* Ga3Al2P3As2 (R3m): PBE hole conductivity effective mass (directional harmonic mean) 0.228 m_0
* LaNiBP (P4/nmm), (100) surface, 8.1 Å film: r2SCAN WF 3.49 eV
* GeCrTe3 (R-3), freestanding sheet, 1 layer: LDA+U total magnetic moment per atom 0.60 Bohr magnetons per atom
* ScVSi2S2 (P4mm), Si-site As, 1 in 8: PBEsol (remark: doubtful) total spin magnetic moment of the cell 0.285 Bohr magnetons
* MnCo2 (P-3m1): WC mean atomic volume 10.1 A^3/atom
* KS (dipotassium disulfide) (P-62m): LDA mean atomic volume 27.8 A^3/atom
* GeSi3 (P3): PBE length of lattice vector a 6.746 Å, cell length c 6.434 Å
* HPbOBr (Pnma), (100) face, 3.6 Å film: HSE06 ionization potential 6.59 eV
* tetragonal rutile vanadium dioxide, (100) face, 11.3 Å film: LDA surface formation energy 0.99 J/m^2
* delta-titanium hydride, (110) face, 10.8 Å film: AM05 WF 2.71 eV
* Fe2NiGaN (P4/mmm): PBE mean atomic volume 10.9 A^3/atom
* GaP (gallium phosphide), (110) face, 3.9 Å film: PBEsol electron affinity 3.81 eV; vs experiment: electron affinity 3.74 eV ((110) face, photoemission ionisation energy less the band gap)